| compound | space group | system | theory | remark | electron affinity [eV] | lab value |
|---|---|---|---|---|---|---|
| ordered InSe0.5S0.5 | P-3m1 | sheet, 2 layers | HSE06@PBE | - | 4.29 | - |
| chalcopyrite LISe (1 1 0) surface | - | 4.2 Å film | DFT (PBEsol) | - | 3.70 | - |
| SnBiSbTe4 | R3m | sheet, 1 layer | DFT-LDA | doubtful | 4.55 | - |
| CsPbBr3 (cesium lead tribromide) | I4/mcm | (1 0 0) slab, 4.2 Å film | DFT (PBE) | - | 3.97 | - |
| GeC (germanium carbide) | P-6m2 | sheet, 3 layers | HSE06@PBE | - | 3.11 | - |
| α-SnO | P4/nmm | sheet, 2 layers | DFT-LDA | - | 3.63 | SnO (P4/nmm): electron affinity 3.8 eV (printed film about 4 nm thick, UPS) |
| BN | F-43m | (110) surface, 7.6 Å film | r2SCAN meta-GGA | - | 3.77 | BN (cubic, F-43m): electron affinity -0.3 eV |
| sphalerite (zinc(II) sulfide) | - | (1 1 0) slab, 5.8 Å film | r2SCAN meta-GGA | - | 3.39 | electron affinity 3.8 eV ((110) face, photoemission ionisation energy minus band gap) |
| PbSnI4 | P2/m | sheet, 1 layer | PBE+D3(BJ) | - | 3.75 | - |
| ordered Ga0.5Al0.5N (11-20) surface | P3m1 | 6.3 Å film | r2SCAN meta-GGA | - | 3.31 | - |
| Li2ClF | P4/mmm | (110) surface, 7.2 Å film | PBEsol+D3(BJ) | doubtful: the cells may differ in a second way, such as a distortion that only some of them made, so their differences needn't come from the stated change | 0.50 | - |
| PdTeSe (11-20) surface | P3m1 | 3.9 Å film | r²SCAN+rVV10 | - | 4.12 | - |
| MgZn2O3 (0 1 0) surface | Imm2 | 9.8 Å film | HSE06 hybrid DFT | - | 3.78 | - |
| Cu2O | Pn-3m | (111) surface, 7.3 Å film | AM05 | - | 4.23 | Cu2O (cuprite, Pn-3m): electron affinity 3.2 eV |
| InAl2As3 | P3m1 | (11-20) surface, 6.2 Å film | DFT (PBE) | - | 4.77 | - |
| InSe | - | sheet | DFT (PBE) | - | 4.21 | - |
| W2MoS6 | Cm | sheet, 2 layers | HSE06@PBE | doubtful | 3.66 | - |
| BaGa2As2 (0 1 0) surface | P21/c | 4.9 Å film | BLYP+D3 | - | 2.29 | - |
| WSeTe | P63mc | sheet, 2 layers | r²SCAN+rVV10 | doubtful | 3.38 | - |
| In2GaP3 (11-20) surface | P3m1 | 8.1 Å film | DFT-LDA | - | 4.25 | - |
| KNaTe (0 0 1) surface | Pnma | 18.7 Å film | PBEsol+D3(BJ) | - | 1.79 | - |
| GeSiO4 | C2221 | (110) surface, 10.1 Å film | HSE06@PBE | - | 4.07 | - |
| Cd2MgSe3 | I-4m2 | (100) surface, 8.6 Å film | HSE06@PBE | - | 3.90 | - |
| BiSbSeTe2 | - | sheet | vdW-DF-cx | - | 4.61 | - |